Relaxed structures from a DFT study of interstitial Ru in WO3 (P21/c)

They can include metastable forms and reference structures, such as a clean host or a free molecule. Learned potentials proposed many of the starting structures, and made any amorphous part.

A periodic cell (O120RuW40, charge +2), relaxed in r2SCAN with forces of up to 0.21 eV/Å left:
161
Lattice="5.0934 -10.3897 7.7434 -10.3788 -5.1948 -7.7494 5.4774 -10.3897 -7.7316" pbc="T T T"
W -3.672 -14.355 -13.832
O -3.723 -14.592 -11.67
O -1.02 -16.54 -11.575
O -6.305 -11.341 -11.569
W -3.731 -14.186 -9.963
O 0.016 -18.375 -9.916
O -2.59 -17.99 -9.938
W 1.476 -14.238 -9.934
O -5.273 -13.179 -9.903
O -0.001 -13.188 -9.893
O -2.591 -12.787 -9.949
W -1.077 -21.972 -9.401
O -2.241 -20.581 -9.41
W -1.1 -16.817 -9.408
O -4.83 -15.77 -9.398
O 0.444 -15.788 -9.419
O -2.237 -15.392 -9.449
W -6.32 -11.603 -9.407
W -1.082 -11.568 -9.39
O -4.828 -10.579 -9.424
O 0.454 -10.589 -9.4
O -2.239 -10.178 -9.444
O -7.476 -10.12 -9.446
O 1.524 -19.146 -7.789
O -3.743 -13.918 -7.783
O 1.529 -13.936 -7.775
O -3.786 -8.751 -7.795
O -1.12 -22.399 -7.7
O -1.147 -17.205 -7.701
O 4.118 -12.053 -7.656
O -6.406 -11.984 -7.698
O -1.171 -11.995 -7.686
O -6.461 -6.833 -7.722
O -0.06 -20.555 -6.064
W 1.448 -19.55 -6.081
O -2.646 -15.748 -6.065
O -0.058 -15.364 -6.085
O 5.228 -15.369 -6.077
W -3.812 -14.353 -6.09
W 1.43 -14.334 -6.069
O -5.344 -10.183 -6.052
O 5.213 -10.183 -6.065
W -3.842 -9.151 -6.084
W 1.438 -9.16 -6.061
O -7.962 -5.338 -6.065
O 2.637 -20.928 -6.029
O 2.621 -15.734 -6.019
O -2.667 -10.546 -6.039
O 2.625 -10.538 -6.02
O -0.069 -10.179 -6.035
O 0.355 -23.154 -5.58
O 0.391 -17.942 -5.577
O 0.34 -12.768 -5.567
O -7.627 -7.951 -5.558
O -4.937 -7.568 -5.587
W -6.463 -6.568 -5.55
O 2.951 -23.544 -5.549
W -1.175 -22.139 -5.535
O -2.291 -18.355 -5.512
O 2.976 -18.339 -5.526
W -1.146 -16.957 -5.528
W 4.085 -16.92 -5.515
O -2.348 -13.157 -5.477
O 2.945 -13.142 -5.493
O -4.929 -12.796 -5.517
O 5.635 -12.773 -5.549
W -6.439 -11.764 -5.523
W -1.181 -11.751 -5.516
W 4.117 -11.767 -5.483
O -2.334 -7.941 -5.548
O 2.948 -7.938 -5.54
O 0.355 -7.567 -5.549
W -1.164 -6.556 -5.517
O 1.39 -19.768 -3.914
O -3.946 -14.893 -3.87
O 1.386 -14.588 -3.9
O 6.673 -14.605 -3.905
O -3.889 -9.388 -3.923
O 1.413 -9.392 -3.885
O -3.915 -4.196 -3.917
O 4.082 -21.754 -3.812
O -1.179 -16.506 -3.829
O 4.085 -16.522 -3.808
O -6.508 -11.348 -3.818
O -1.199 -11.34 -3.81
O 4.093 -11.339 -3.778
O -1.203 -6.152 -3.807
O -2.917 -17.817 -2.356
O -2.807 -12.809 -2.285
O -0.244 -2.861 -2.308
W 1.331 -19.351 -2.211
W 6.604 -19.361 -2.179
O -0.232 -18.393 -2.188
O 5.086 -18.374 -2.176
O 2.48 -17.954 -2.179
O 7.785 -17.987 -2.165
W -3.933 -14.184 -2.162
W 1.346 -14.167 -2.196
W 6.617 -14.199 -2.204
O -5.465 -13.212 -2.199
O -0.194 -13.187 -2.17
O 5.101 -13.179 -2.16
O 2.505 -12.775 -2.164
W -3.938 -8.995 -2.214
W 1.359 -8.97 -2.183
O -2.771 -7.594 -2.185
O 2.504 -7.559 -2.162
W 1.389 -3.888 -2.238
O -2.825 -2.379 -2.174
O -0.163 -7.98 -2.15
W -1.253 -16.764 -1.672
O 0.272 -15.784 -1.653
O 5.548 -15.776 -1.654
O 2.865 -15.37 -1.676
O -2.384 -15.342 -1.659
W -1.241 -11.576 -1.664
O -5.03 -10.584 -1.697
O -2.436 -10.21 -1.709
W -1.283 -6.392 -1.658
O 0.255 -5.374 -1.671
O -2.431 -4.983 -1.7
O 8.14 -20.559 -1.568
W 4.012 -16.764 -1.64
O -4.971 -15.893 -1.646
W 4.038 -11.583 -1.629
O 0.261 -10.576 -1.644
O 2.871 -10.196 -1.64
O -3.989 -13.954 -0.087
O 1.318 -3.527 -0.08
O 6.571 -19.133 -0.025
O 1.338 -13.928 -0.037
O 6.572 -13.882 -0.016
O -1.359 -12.016 0.033
O 1.333 -8.751 -0.021
O -1.338 -6.793 0.049
O 3.956 -17.183 0.063
O 4.006 -12.019 0.101
O -0.261 -15.368 1.648
O 5.05 -10.175 1.643
W 1.258 -3.966 1.626
O 2.427 -15.728 1.715
O 7.722 -15.722 1.659
O 5.018 -15.337 1.696
W 1.239 -14.355 1.664
W 6.537 -14.341 1.676
O 2.441 -10.552 1.734
O -0.241 -10.183 1.679
W 1.205 -9.098 1.692
O 2.435 -5.343 1.68
O 2.816 -13.142 2.233
O 0.182 -12.757 2.171
W -1.365 -11.772 2.212
W 3.876 -11.697 2.162
O 2.773 -7.957 2.202
O 0.172 -7.563 2.175
O 5.558 -12.722 2.418
O 6.552 -14.748 3.827
O 3.835 -11.174 3.94
O 1.215 -9.409 3.85
Ru 5.75 -11.753 4.382
W 3.677 -11.638 6.125

A periodic cell (O120RuW40, charge +4, atomic moments summing to 1.9 μB), relaxed in r2SCAN with forces of up to 0.17 eV/Å left:
161
Lattice="5.0934 -10.3897 7.7434 -10.3788 -5.1948 -7.7494 5.4774 -10.3897 -7.7316" pbc="T T T"
W -3.629 -14.432 -13.843
O -3.686 -14.604 -11.676
O -1.014 -16.594 -11.575
O -6.25 -11.362 -11.574
O -2.59 -18.027 -9.953
W -3.729 -14.193 -9.971
W 1.564 -14.225 -9.971
O -0.018 -18.426 -9.916
O -5.27 -13.202 -9.933
O 0.036 -13.201 -9.921
O -2.562 -12.809 -9.921
O -2.206 -20.655 -9.473
O -4.852 -15.801 -9.463
O -2.256 -15.429 -9.452
O -7.487 -10.218 -9.456
W -0.972 -22.104 -9.412
W -1.066 -16.802 -9.41
O 0.448 -15.806 -9.449
W -6.299 -11.583 -9.408
W -1.025 -11.607 -9.424
O -4.788 -10.592 -9.392
O -2.196 -10.227 -9.42
O 1.517 -19.128 -7.788
O -3.758 -13.959 -7.791
O 1.492 -13.97 -7.793
O -3.714 -8.711 -7.774
O -1.108 -22.452 -7.701
O -1.125 -17.201 -7.699
O -6.397 -12.029 -7.714
O -1.062 -11.998 -7.663
O 4.195 -12.02 -7.716
O -6.377 -6.833 -7.705
W 1.484 -19.434 -6.073
O -2.672 -15.761 -6.053
O 2.614 -15.811 -6.115
O 5.213 -15.38 -6.084
W -3.886 -14.383 -6.096
W 1.492 -14.406 -6.098
O -2.683 -10.603 -6.128
O 2.618 -10.605 -6.132
O -5.343 -10.176 -6.1
O 5.201 -10.19 -6.07
W -3.819 -9.196 -6.087
W 1.662 -9.105 -6.147
O -7.954 -5.419 -6.073
O -5.385 -4.975 -6.067
O 2.589 -20.968 -6.047
O -0.049 -20.556 -6.049
O -0.07 -15.374 -6.039
O -0.088 -10.049 -6.046
W -1.141 -11.817 -5.68
O 0.394 -23.179 -5.575
O -2.31 -18.378 -5.594
O 2.995 -18.378 -5.589
O 0.363 -17.968 -5.569
W -1.18 -16.916 -5.554
W 4.194 -16.94 -5.554
O 2.986 -13.2 -5.597
O -4.884 -12.782 -5.581
O 5.684 -12.797 -5.572
W -6.434 -11.792 -5.559
W 4.167 -11.819 -5.565
O -7.568 -8.018 -5.594
O 2.983 -7.968 -5.558
O -4.852 -7.559 -5.555
W -1.312 -6.369 -5.603
O 2.976 -23.587 -5.528
W -1.028 -22.081 -5.544
O -2.278 -13.164 -5.497
O 0.382 -12.753 -5.547
W -6.409 -6.62 -5.542
O -2.169 -8.116 -5.347
O 0.321 -7.678 -5.34
Ru -0.537 -9.079 -4.316
O -3.867 -14.638 -3.951
O -1.173 -10.966 -3.953
O -3.883 -4.219 -3.956
O 1.427 -19.819 -3.91
O 4.08 -16.558 -3.852
O 6.718 -14.661 -3.938
O 1.428 -14.607 -3.943
O -6.462 -11.382 -3.855
O 4.074 -11.409 -3.855
O -3.916 -9.468 -3.935
O 1.311 -9.54 -3.862
O -1.301 -6.033 -3.888
O 4.057 -21.742 -3.818
O -1.231 -16.577 -3.842
O -0.302 -8.106 -2.497
W 6.654 -19.384 -2.265
O -0.183 -13.15 -2.277
O -2.75 -12.808 -2.29
O -2.81 -7.62 -2.258
W 1.387 -19.395 -2.208
O -0.146 -18.399 -2.182
O 5.138 -18.398 -2.203
O -2.759 -18.015 -2.196
O 2.547 -18.008 -2.217
O 7.82 -18.015 -2.25
W 6.783 -14.323 -2.222
W -3.856 -14.249 -2.244
W 1.327 -14.188 -2.243
O 5.133 -13.268 -2.165
O -5.429 -13.233 -2.189
O 2.501 -12.801 -2.194
W -3.956 -9.008 -2.24
O 2.482 -7.591 -2.204
W 1.361 -3.829 -2.245
O -0.154 -2.832 -2.216
O -2.749 -2.458 -2.208
W 1.524 -9.076 -2.007
O 2.874 -10.208 -1.776
O 0.288 -5.461 -1.763
O 5.567 -20.99 -1.704
O 8.153 -20.621 -1.728
W -1.235 -16.84 -1.671
W 4.02 -16.794 -1.651
O -5.012 -15.806 -1.741
O 0.251 -15.781 -1.727
O 5.542 -15.81 -1.684
O -2.409 -15.418 -1.709
O 2.85 -15.417 -1.684
W 4.166 -11.794 -1.729
O -5.026 -10.617 -1.659
O -2.461 -10.228 -1.695
W -1.238 -6.449 -1.728
O -2.425 -5.07 -1.698
W -1.275 -11.603 -1.64
O 0.221 -10.592 -1.612
O 6.675 -19.102 -0.095
O -3.93 -13.983 -0.067
O 6.633 -14.01 -0.057
O 1.244 -13.942 -0.073
O 1.272 -8.731 -0.088
O 1.327 -3.606 -0.078
O -1.363 -12.053 0.046
O 3.975 -12.028 0.001
O -1.244 -6.898 -0.031
O 3.966 -17.251 0.061
O 2.327 -15.819 1.642
O 2.406 -10.594 1.621
O 5.008 -10.204 1.643
W 1.298 -3.999 1.624
O 7.745 -15.802 1.671
O 5.066 -15.458 1.676
W 6.634 -14.388 1.653
W 1.114 -14.23 1.651
O -0.27 -10.175 1.658
W 1.256 -9.222 1.679
O 2.43 -5.407 1.661
O 2.775 -13.232 2.12
O 5.454 -12.826 2.134
O 0.156 -12.726 2.14
W 3.945 -11.84 2.162
W -1.484 -11.723 2.2
O 2.794 -7.996 2.153
O 0.197 -7.587 2.173
O 6.529 -14.623 3.788
O 1.218 -9.434 3.753
O 3.87 -11.412 3.86
W 3.851 -11.61 6.049

A periodic cell (O120RuW40, charge +3, atomic moments summing to 1 μB), relaxed in r2SCAN:
161
Lattice="5.0934 -10.3897 7.7434 -10.3788 -5.1948 -7.7494 5.4774 -10.3897 -7.7316" pbc="T T T"
W -3.726 -14.291 -13.824
O -3.68 -14.616 -11.672
O -1.093 -16.399 -11.59
O -6.296 -11.365 -11.562
O -0.089 -18.451 -10.218
O -2.606 -18.01 -9.987
W -3.716 -14.222 -9.958
W 1.556 -14.217 -9.97
O -5.246 -13.202 -9.911
O 0.036 -13.217 -9.943
O -2.557 -12.837 -9.936
O 0.476 -15.837 -9.46
O -2.224 -10.23 -9.455
W -1.079 -21.999 -9.39
O -2.26 -20.619 -9.427
W -1.044 -16.829 -9.434
O -4.834 -15.805 -9.437
O -2.236 -15.451 -9.406
W -6.306 -11.607 -9.405
W -1.048 -11.613 -9.421
O -4.806 -10.598 -9.438
O -7.483 -10.23 -9.427
O 1.477 -19.137 -7.829
O -3.782 -13.966 -7.792
O 1.527 -13.987 -7.804
O -3.717 -8.713 -7.83
O -1.146 -22.441 -7.701
O -1.062 -17.294 -7.743
O -6.344 -11.985 -7.657
O -1.078 -12.028 -7.712
O 4.188 -12.027 -7.689
O -6.409 -6.862 -7.678
O -2.654 -10.604 -6.159
O 2.614 -20.979 -6.112
O -0.066 -20.577 -6.077
W 1.456 -19.596 -6.092
O -2.659 -15.796 -6.095
O 2.625 -15.797 -6.067
O -0.062 -15.385 -6.084
O 5.219 -15.382 -6.085
W -3.81 -14.4 -6.093
W 1.49 -14.393 -6.102
O -0.068 -10.188 -6.065
O 5.211 -10.185 -6.052
W 1.472 -9.224 -6.091
W -3.63 -9.112 -6.14
O -8.011 -5.438 -6.083
O -5.325 -5.048 -6.071
O 2.63 -10.604 -6.047
O -5.381 -10.031 -6.019
O 2.98 -23.61 -5.595
O 0.369 -23.149 -5.583
O -2.293 -18.375 -5.57
O 2.985 -18.39 -5.575
O 0.388 -17.985 -5.563
O -2.293 -13.191 -5.587
O 3.005 -13.213 -5.566
O -4.897 -12.758 -5.55
O 0.404 -12.797 -5.561
W -6.428 -11.802 -5.625
W -1.117 -11.818 -5.56
O -2.281 -7.98 -5.57
O 0.395 -7.591 -5.573
W -1.22 -22.139 -5.528
W 4.144 -16.996 -5.54
W -1.101 -16.946 -5.544
O 5.714 -12.767 -5.549
W 4.162 -11.816 -5.526
O 2.984 -7.991 -5.537
W -1.042 -6.501 -5.543
W -6.555 -6.441 -5.548
O -7.485 -8.12 -5.365
O -4.925 -7.614 -5.395
Ru -5.791 -9.018 -4.302
O 1.416 -19.828 -3.969
O 4.065 -21.785 -3.859
O 1.431 -14.66 -3.932
O 6.652 -14.666 -3.916
O -3.85 -14.615 -3.94
O -1.209 -11.392 -3.853
O -6.454 -11.023 -3.933
O -3.867 -9.565 -3.902
O 1.42 -9.403 -3.923
O -3.861 -4.238 -3.947
O -1.191 -16.557 -3.843
O 4.107 -16.581 -3.835
O 4.089 -11.399 -3.825
O -1.163 -6.175 -3.827
W 1.371 -19.392 -2.263
O 7.829 -18.009 -2.26
O -5.446 -13.157 -2.259
W 6.7 -19.438 -2.222
O -0.148 -18.398 -2.199
O 5.144 -18.422 -2.171
O -2.741 -18.013 -2.211
O 2.539 -18.018 -2.242
W 1.471 -14.305 -2.218
W -3.938 -14.197 -2.238
W 6.625 -14.205 -2.222
O -0.148 -13.256 -2.178
O 5.085 -13.23 -2.165
O -2.767 -12.81 -2.196
O 2.509 -12.835 -2.204
W 1.376 -8.997 -2.216
O -0.172 -8.017 -2.18
O -2.796 -7.616 -2.216
O 2.538 -7.613 -2.168
W 1.385 -3.818 -2.203
O -0.146 -2.819 -2.173
O -2.756 -2.435 -2.195
W -3.775 -9.109 -2.104
O 5.561 -20.999 -1.715
O 8.164 -20.617 -1.694
W 4.102 -16.884 -1.665
O -5.025 -15.784 -1.715
O 0.264 -15.811 -1.672
O 2.885 -15.453 -1.714
O -2.424 -15.421 -1.686
W -1.131 -11.764 -1.716
W 4.037 -11.613 -1.659
O 0.255 -10.608 -1.708
O -2.404 -10.223 -1.738
O 2.847 -10.237 -1.704
W -1.22 -6.405 -1.662
O 0.291 -5.407 -1.653
O -2.404 -5.035 -1.708
W -1.256 -16.805 -1.642
O 5.549 -15.81 -1.649
O -5.057 -10.581 -1.642
O 6.642 -19.178 -0.05
O -4.001 -13.96 -0.065
O 1.344 -14.001 -0.054
O 3.983 -17.246 0.046
O 6.623 -13.947 -0.041
O -1.292 -12.04 0.008
O 1.35 -8.769 -0.041
O -1.309 -6.844 0.035
O 1.375 -3.534 -0.03
O 3.969 -12.016 0.05
O -0.261 -10.202 1.648
O 2.407 -5.418 1.625
O 2.452 -15.798 1.681
O 7.707 -15.774 1.697
O 5.046 -15.363 1.693
W 1.31 -14.397 1.653
W 6.603 -14.288 1.671
O 2.436 -10.571 1.697
O 5.031 -10.187 1.7
W 1.239 -9.198 1.658
W 1.27 -4.013 1.659
O 0.174 -12.813 2.146
O 2.782 -13.186 2.167
O 5.469 -12.783 2.178
W -1.34 -11.819 2.173
W 3.932 -11.765 2.203
O 0.208 -7.593 2.169
O 2.818 -7.972 2.266
O 6.518 -14.629 3.837
O 1.22 -9.445 3.803
O 3.885 -11.39 3.913
W 3.862 -11.638 6.076

A periodic cell (O120RuW40, charge +5, atomic moments summing to 2.8 μB), relaxed in r2SCAN with forces of up to 0.22 eV/Å left:
161
Lattice="5.0934 -10.3897 7.7434 -10.3788 -5.1948 -7.7494 5.4774 -10.3897 -7.7316" pbc="T T T"
W -3.611 -14.416 -13.823
O -3.682 -14.591 -11.655
O -1.004 -16.589 -11.559
O -6.25 -11.36 -11.557
W 1.55 -14.209 -9.958
O -0.016 -18.423 -9.892
O -2.581 -18.021 -9.935
W -3.731 -14.19 -9.949
O -5.276 -13.208 -9.914
O 0.025 -13.194 -9.9
O -2.566 -12.801 -9.885
O -2.191 -20.655 -9.46
W -0.964 -22.112 -9.395
W -1.061 -16.793 -9.391
O -4.843 -15.808 -9.45
O 0.458 -15.797 -9.428
O -2.246 -15.421 -9.438
W -6.301 -11.585 -9.397
W -1.031 -11.595 -9.406
O -4.795 -10.588 -9.376
O -7.495 -10.225 -9.447
O -2.198 -10.22 -9.395
O 1.524 -19.129 -7.771
O -3.752 -13.975 -7.77
O 1.501 -13.942 -7.769
O -1.105 -22.445 -7.681
O -1.108 -17.177 -7.677
O -6.402 -12.038 -7.704
O 4.197 -12.009 -7.701
O -3.71 -8.707 -7.737
O -6.37 -6.832 -7.684
O -1.051 -11.978 -7.629
W 1.523 -19.433 -6.056
O 2.619 -15.8 -6.107
O 5.217 -15.366 -6.065
W -3.887 -14.405 -6.077
W 1.557 -14.354 -6.072
O -2.692 -10.612 -6.115
O 2.608 -10.611 -6.111
O -5.353 -10.181 -6.096
W -3.839 -9.212 -6.058
W 1.707 -9.081 -6.128
O -5.387 -4.971 -6.055
O 2.591 -20.969 -6.03
O -0.051 -20.525 -6.023
O -2.673 -15.778 -6.03
O -0.06 -15.326 -6.008
O 5.197 -10.17 -6.05
O -0.094 -10.005 -5.986
O -7.956 -5.417 -6.046
W -1.155 -11.831 -5.672
O 0.403 -23.163 -5.567
O -2.26 -18.368 -5.593
O 3.006 -18.366 -5.58
O 3.008 -13.189 -5.585
O -4.878 -12.79 -5.572
O 5.7 -12.787 -5.563
W 4.209 -11.786 -5.554
O -7.552 -8.021 -5.582
W -1.232 -6.278 -5.62
O 2.983 -23.585 -5.511
W -1.008 -22.047 -5.532
O 0.384 -17.945 -5.55
W 4.218 -16.923 -5.542
W -1.091 -16.833 -5.542
O -2.271 -13.181 -5.472
O 0.387 -12.725 -5.514
W -6.431 -11.816 -5.549
O 3.016 -7.978 -5.538
O -4.83 -7.556 -5.527
W -6.393 -6.617 -5.523
O 0.34 -7.64 -5.345
O -2.098 -8.18 -5.245
Ru -0.57 -9.04 -4.339
O -1.204 -10.916 -3.954
O 1.436 -19.805 -3.888
O 6.73 -14.656 -3.92
O -3.869 -14.643 -3.937
O 1.444 -14.604 -3.928
O -3.932 -9.475 -3.915
O 1.277 -9.531 -3.873
O -1.302 -6.02 -3.888
O -3.887 -4.21 -3.939
O 4.059 -21.742 -3.794
O -1.207 -16.558 -3.823
O 4.097 -16.563 -3.836
O -6.457 -11.401 -3.848
O 4.096 -11.409 -3.841
O -0.334 -8.146 -2.561
W 6.66 -19.381 -2.252
O -0.173 -13.142 -2.263
O -2.744 -12.808 -2.277
W 1.385 -19.385 -2.186
O -0.15 -18.396 -2.163
O 5.139 -18.398 -2.177
O -2.756 -18.013 -2.181
O 2.548 -18.003 -2.188
O 7.821 -18.011 -2.237
W -3.85 -14.255 -2.229
W 6.802 -14.325 -2.203
W 1.331 -14.185 -2.228
O -5.426 -13.241 -2.169
O 2.514 -12.803 -2.185
W -3.964 -9.009 -2.219
O -2.816 -7.617 -2.247
O 2.469 -7.602 -2.198
W 1.366 -3.828 -2.234
O -0.155 -2.833 -2.193
O -2.756 -2.45 -2.192
O 5.146 -13.277 -2.144
W 1.532 -9.099 -1.992
O 2.885 -10.215 -1.786
O 0.283 -5.474 -1.784
O 5.563 -20.986 -1.691
O 8.15 -20.619 -1.724
O -5.012 -15.805 -1.726
O 0.253 -15.775 -1.707
O 5.55 -15.81 -1.654
O -2.408 -15.417 -1.691
O 2.86 -15.418 -1.67
W 4.18 -11.808 -1.715
O -2.46 -10.227 -1.672
W -1.264 -6.427 -1.732
O -2.42 -5.048 -1.67
W -1.23 -16.839 -1.648
W 4.03 -16.794 -1.627
W -1.284 -11.605 -1.621
O -5.02 -10.621 -1.643
O 0.221 -10.593 -1.618
O 6.686 -19.097 -0.079
O 1.251 -13.937 -0.059
O 1.268 -8.75 -0.089
O 1.337 -3.618 -0.064
O -3.92 -13.981 -0.047
O 6.676 -13.987 -0.036
O 3.977 -12.028 0.016
O -1.239 -6.894 -0.04
O 3.969 -17.258 0.092
O -1.354 -12.052 0.065
O 2.332 -15.822 1.648
O 2.395 -10.608 1.634
W 1.324 -4.001 1.64
O 7.737 -15.815 1.691
O 5.072 -15.407 1.693
W 6.747 -14.307 1.685
W 1.128 -14.245 1.66
O -0.278 -10.173 1.677
O 4.999 -10.208 1.656
W 1.257 -9.231 1.69
O 2.431 -5.421 1.676
O 2.779 -13.24 2.137
O 5.466 -12.817 2.149
O 0.163 -12.727 2.163
W 3.949 -11.85 2.175
W -1.46 -11.73 2.224
O 2.798 -8.018 2.158
O 0.206 -7.583 2.171
O 6.54 -14.604 3.795
O 1.213 -9.43 3.762
O 3.87 -11.416 3.872
W 3.854 -11.611 6.061

A periodic cell (O48RuW16, charge +5, net moment 3 μB), relaxed in HSE06 with forces of up to 0.20 eV/Å left:
65
Lattice="0 -10.3897 0 10.5708 0 0.0118 5.0934 -5.1948 7.7434" pbc="T T T"
O 1.29 -8.816 0.012
O 6.617 -3.579 0.015
O 9.297 -6.712 0.12
O 9.272 -1.716 0.086
O 3.937 -1.626 0.101
O 7.649 -10.605 1.616
O 2.432 -5.373 1.585
W 1.463 -3.891 1.559
O 2.478 -10.552 1.74
O 5.024 -10.168 1.701
O 10.361 -10.235 1.747
W 1.412 -9.143 1.702
W 6.457 -9.105 1.663
O 7.645 -5.423 1.664
O 5.002 -4.971 1.682
O 10.285 -4.805 1.74
W 6.561 -4.025 1.692
W 9.222 -6.658 2.01
W 9.164 -11.51 2.137
O 2.792 -7.924 2.118
W 4.027 -11.764 2.243
O 8.081 -8.004 2.192
O 5.485 -7.577 2.151
O 10.721 -7.564 2.218
W 3.967 -6.514 2.183
O 2.789 -2.776 2.196
O 5.517 -2.344 2.205
O 10.699 -2.469 2.383
O 8.273 -3.008 2.478
Ru 9.791 -3.872 3.386
O 9.18 -5.682 3.725
O 9.042 -11.254 3.838
O 6.537 -9.453 3.755
O 11.779 -9.342 3.838
O 3.896 -11.417 3.943
O 3.891 -6.219 3.872
O 11.636 -4.339 3.858
O 6.379 -4.223 3.856
O 10.037 -13.332 5.147
O 7.712 -7.676 5.418
W 6.62 -9.075 5.451
W 11.682 -8.981 5.537
W 6.363 -3.817 5.549
O 7.558 -12.871 5.571
O 12.851 -12.856 5.612
O 5.026 -8.032 5.57
O 10.229 -7.912 5.565
O 12.932 -7.667 5.607
O 4.859 -13.186 5.654
W 11.905 -3.949 5.692
W 9.143 -11.7 6.001
O 10.579 -10.613 5.951
O 5.313 -10.542 6.022
O 7.914 -10.317 6.024
O 13.184 -10.276 6.032
O 13.192 -5.106 5.961
W 14.43 -11.54 6.059
W 14.526 -6.648 6.106
O 5.225 -5.399 6.09
O 10.527 -5.329 6.146
O 7.814 -5.125 6.057
W 9.083 -6.389 6.171
O 6.51 -8.7 7.636
O 11.63 -13.954 7.67
O 9.172 -12.088 7.687

A periodic cell (O48RuW16, charge +4, net moment 2 μB), relaxed in HSE06 with forces of up to 0.19 eV/Å left:
65
Lattice="0 -10.3897 0 10.5708 0 0.0118 5.0934 -5.1948 7.7434" pbc="T T T"
O 9.282 -6.723 0.107
O 9.305 -1.683 0.071
O 3.922 -1.62 0.078
O 7.654 -10.589 1.629
O 2.434 -5.369 1.586
W 1.412 -3.917 1.556
O 2.474 -10.553 1.723
O 5.018 -10.184 1.704
W 1.386 -9.151 1.691
W 6.436 -9.11 1.679
O 7.66 -5.413 1.658
O 5.027 -4.981 1.722
O 10.282 -4.849 1.706
W 6.606 -3.988 1.685
O 10.371 -10.269 1.762
W 9.216 -6.653 2.044
O 2.779 -7.919 2.09
W 3.978 -11.782 2.241
W 9.129 -11.549 2.152
O 8.067 -7.994 2.198
O 5.472 -7.588 2.169
O 10.71 -7.589 2.199
W 3.966 -6.496 2.18
O 2.745 -2.778 2.191
O 5.466 -2.362 2.184
O 8.197 -2.93 2.356
O 10.681 -2.508 2.406
Ru 9.822 -3.908 3.415
O 9.21 -5.754 3.747
O 6.537 -9.457 3.759
O 11.795 -9.334 3.836
O 6.426 -4.191 3.848
O 3.873 -11.422 3.939
O 9.058 -11.279 3.854
O 3.873 -6.221 3.876
O 11.656 -4.344 3.877
O 10.07 -13.288 5.242
O 7.696 -7.667 5.426
W 6.639 -9.1 5.462
W 11.699 -8.968 5.534
W 6.38 -3.796 5.542
O 4.864 -13.178 5.634
O 7.566 -12.847 5.598
O 12.853 -12.842 5.623
O 5.022 -8.035 5.575
O 10.227 -7.916 5.554
O 12.929 -7.644 5.61
W 11.906 -3.939 5.705
W 9.196 -11.723 6.01
O 10.594 -10.593 5.967
O 5.314 -10.546 6.021
O 7.926 -10.31 6.001
O 13.19 -10.258 6.033
O 7.835 -5.101 6.038
O 13.202 -5.087 5.98
W 14.424 -11.543 6.074
W 14.548 -6.639 6.088
W 9.083 -6.388 6.145
O 5.251 -5.392 6.052
O 10.539 -5.337 6.14
O 6.49 -8.72 7.631
O 6.368 -14.023 7.739
O 11.625 -13.957 7.686
O 9.192 -12.06 7.711
O 11.698 -8.768 7.738

A periodic cell (O48RuW16, charge +3, net moment 1 μB), relaxed in HSE06 with forces of up to 0.23 eV/Å left:
65
Lattice="0 -10.3897 0 10.5708 0 0.0118 5.0934 -5.1948 7.7434" pbc="T T T"
O 3.997 -6.702 0.103
O 4.032 -1.666 0.066
O 9.217 -1.591 0.067
O 2.426 -10.569 1.635
O 7.756 -5.37 1.594
W 6.722 -3.934 1.594
O 7.769 -10.529 1.748
O 5.081 -10.243 1.737
O 10.347 -10.183 1.705
W 6.589 -9.178 1.685
W 1.221 -9.134 1.666
O 2.407 -5.374 1.662
O 10.317 -5 1.712
O 5.021 -4.83 1.729
W 1.263 -4.001 1.67
O 8.063 -7.93 2.124
W 3.935 -6.609 2.113
W 9.267 -11.752 2.245
W 3.861 -11.646 2.209
O 2.795 -7.97 2.221
O 5.442 -7.571 2.173
O 10.78 -7.6 2.194
W 9.252 -6.578 2.207
O 8.064 -2.769 2.203
O 10.755 -2.357 2.172
O 2.869 -2.878 2.333
O 5.439 -2.421 2.339
Ru 4.591 -3.827 3.423
O 11.84 -9.463 3.794
O 6.507 -9.329 3.84
O 3.935 -5.82 3.777
O 11.712 -4.178 3.848
O 9.185 -11.397 3.941
O 3.796 -11.237 3.88
O 9.172 -6.23 3.898
O 6.476 -4.34 3.873
O 4.836 -13.235 5.251
W 11.918 -9.098 5.493
W 6.426 -8.959 5.537
O 4.958 -7.9 5.548
O 12.992 -7.671 5.462
W 11.682 -3.781 5.545
O 10.177 -13.162 5.64
O 7.601 -12.835 5.618
O 12.884 -12.842 5.591
O 10.32 -8.027 5.596
O 7.659 -7.636 5.61
W 6.642 -3.938 5.663
W 14.493 -11.702 6.045
O 5.321 -10.571 5.991
O 10.609 -10.539 6.046
O 13.218 -10.312 6.049
O 7.912 -10.244 6.029
O 7.94 -5.08 6.01
O 13.133 -5.089 6.033
W 9.139 -11.541 6.099
W 9.27 -6.613 6.091
W 14.384 -6.372 6.13
O 10.559 -5.379 6.055
O 5.268 -5.309 6.125
O 11.673 -14.016 7.732
O 6.381 -13.946 7.689
O 14.493 -12.081 7.737
O 6.398 -8.77 7.722
O 11.79 -8.727 7.666
